Pb3Bi2S6 (Cmcm): theory against experiment

### Volume
| source | value | notes |
|---|---|---|
| expt. | 25.89 Å³/atom | diffraction |
| BLYP | 28.74 Å³/atom | calculated |
| BEEF-vdW | 27.35 Å³/atom | calculated |
| MS2 | 25.75 Å³/atom | calculated |
| GGA-PBE | 26.72 Å³/atom | calculated |
| AM05 | 25.59 Å³/atom | calculated |
| r²SCAN | 26.28 Å³/atom | calculated |
| r2SCAN+rVV10 | 25.76 Å³/atom | calculated |
| vdW-DF2 | 29.04 Å³/atom | calculated |
| SCAN | 26.11 Å³/atom | calculated |
| optB88-vdW | 26.47 Å³/atom | calculated |
| OFR2 | 25.52 Å³/atom | calculated |
| r2SCAN+D3 | 25.73 Å³/atom | calculated |
| DFT-LDA | 24.61 Å³/atom | calculated |
| GGA-PBEsol | 25.3 Å³/atom | calculated |